NaAgClBr [R3m] (+1.5% biaxial strain in the (0001) plane) was studied in PBEsol (remark: without LO-TO splitting), where its maximum zone-center phonon frequency (no LO-TO splitting) equals 163 1/cm.
Within MEAM (force field), β-nickel monoaluminide (remark: without LO-TO splitting) is found to have a maximum zone-center phonon frequency (no LO-TO splitting) of 307 1/cm.
Within r2SCAN, spinel CdY2S4 [#227] (ε_biax = -0.5% in the (001) plane) (remark: without LO-TO splitting) is found to have a maximum zone-center phonon frequency (no LO-TO splitting) of 337 1/cm.
ZnLi3 [#225] was studied in PBEsol (remark: without LO-TO splitting), where its maximum zone-center phonon frequency (no LO-TO splitting) equals 377 1/cm.
ZnHgTe2 [#115] was studied in PBEsol (remark: without LO-TO splitting), where its maximum zone-center phonon frequency (no LO-TO splitting) equals 174 1/cm.
Within PBEsol, SnSc3N [#221] (remark: without LO-TO splitting) is found to have a maximum zone-center phonon frequency (no LO-TO splitting) of 495 1/cm.
Within GFN1-xTB (tight binding), In3GaP4 [P-4m2] (remark: without LO-TO splitting) is found to have a maximum zone-center phonon frequency (no LO-TO splitting) of 360 1/cm.
CuRuWTi [#99] was studied in PBE (remark: without LO-TO splitting), where its maximum zone-center phonon frequency (no LO-TO splitting) equals 263 1/cm.
Within PW91, 4H-Ge [P63/mmc] (+2% biaxial strain in the (0001) plane, other dimensions held) (remark: without LO-TO splitting) is found to have a maximum zone-center phonon frequency (no LO-TO splitting) of 260 1/cm. As measured, unstrained Ge (diamond cubic, Fd-3m) has a highest zone-centre phonon of 300.5 cm⁻¹ (300 K, micro-Raman spectroscopy).
cubic MoBaO3 was studied in PBE (remark: without LO-TO splitting), where its maximum zone-center phonon frequency (no LO-TO splitting) equals 508 1/cm.
Within MACE-MPA-0 (machine-learned potential), NbBiY2O7 [#74] (remark: without LO-TO splitting) is found to have a maximum zone-center phonon frequency (no LO-TO splitting) of 911 1/cm.
thallium bismuth sulfide [#166] (under uniaxial strain of -3.6% in the [11-20] direction) was studied in LDA (remark: without LO-TO splitting), where its maximum zone-center phonon frequency (no LO-TO splitting) equals 247 1/cm.
SnPb [#216] was studied in MS2 (remark: without LO-TO splitting), where its maximum zone-center phonon frequency (no LO-TO splitting) equals 148 1/cm.
Within PET-MAD-S 1.6 (machine-learned potential), CaMgNF [I-4m2] (remark: without LO-TO splitting) is found to have a maximum zone-center phonon frequency (no LO-TO splitting) of 550 1/cm.
Nb2W3 [#139] was studied in PBEsol (remark: without LO-TO splitting), where its maximum zone-center phonon frequency (no LO-TO splitting) equals 257 1/cm.
Within PET-OMat-S (machine-learned potential), CuAu-ordered Ga2AsSb (ε_biax = +1% in the (001) plane) (remark: without LO-TO splitting) is found to have a maximum zone-center phonon frequency (no LO-TO splitting) of 227 1/cm.
Within PBE, NiAs-type MnSe [P63/mmc] (+1% uniaxial strain along [1-100], other dimensions held) (remark: without LO-TO splitting) is found to have a maximum zone-center phonon frequency (no LO-TO splitting) of 193 1/cm.
Within MACE-MPA-0 (machine-learned potential), Al5NiW2 [#123] (remark: without LO-TO splitting) is found to have a maximum zone-center phonon frequency (no LO-TO splitting) of 346 1/cm.
zinc-blende BP [F-43m] was studied in LDA (remark: without LO-TO splitting), where its maximum zone-center phonon frequency (no LO-TO splitting) equals 817 1/cm. Experiment gives BP (F-43m) a highest zone-centre phonon of 794 cm⁻¹ (zinc blende, 300 K, Raman scattering).
Within MACE-MPA-0 (machine-learned potential), ZrTi3Si4 [Pmm2] (remark: without LO-TO splitting) is found to have a maximum zone-center phonon frequency (no LO-TO splitting) of 368 1/cm.
anatase titanium dioxide (ε_biax = -1% in the (110) plane) was studied in PET-OMat-S (machine-learned potential) (remark: without LO-TO splitting), where its maximum zone-center phonon frequency (no LO-TO splitting) equals 613 1/cm. Experimentally, unstrained TiO2 (anatase, I41/amd) has a highest zone-centre phonon of 639 cm⁻¹ (powder, Raman).
Within PET-OMAD-S+D3(BJ) (machine-learned potential), BiVLi2O6 [#146] (remark: without LO-TO splitting) is found to have a maximum zone-center phonon frequency (no LO-TO splitting) of 751 1/cm.
Within MACE-MPA-0 (machine-learned potential), γ-TiAl [P4/mmm] (-1% uniaxial strain along [100]) (remark: without LO-TO splitting) is found to have a maximum zone-center phonon frequency (no LO-TO splitting) of 270 1/cm.
Within LDA, Sc2GaAl3N6 [P3m1] (remark: without LO-TO splitting) is found to have a maximum zone-center phonon frequency (no LO-TO splitting) of 779 1/cm.